rock salt AgCl by PET-MAD-S 1.6+D3(BJ) (machine-learned potential) -> volume 20.9 Å³/atom [measured: volume = 21.33 Å³/atom (diffraction)]
V₄ZrHf [F4̄3m], superlattice, 1/1 stacking by r²SCAN -> volume 16.3 Å³/atom
HgCdSe₂ [P3m1], superlattice, 1/1 stacking by GGA-PBEsol -> calculated band gap 0.00 eV
La₂Br₃Cl₃ [P6̄], superlattice, 3/3 stacking by r²SCAN -> volume 29.3 Å³/atom
SnHf₂SiO₈ [P1̄], superlattice, 1/1 stacking by SevenNet-l3i5+D3(BJ) (machine-learned potential) -> elastic Debye temperature 544.2 K
Ge₂SbBiSe₅, two-dimensional structure, double layer, interlayer rotation 180°, Se over a subsurface Se site by rev-vdW-DF2 -> lattice constant a 4.046 Å, mean distance to the nearest neighbour 2.824 Å, height between the outermost atoms 29.84 Å, spacing of the two layers' centres 16.32 Å
rutile TiO2 [P42/mnm] by PBE+D3(BJ)-ATM -> volume 10.5 Å³/atom [measured: volume = 10.40 Å³/atom (diffraction)]
Ta₂CN [P6̄m2], superlattice, 2/2 stacking by GGA-PBE -> calculated band gap 0.00 eV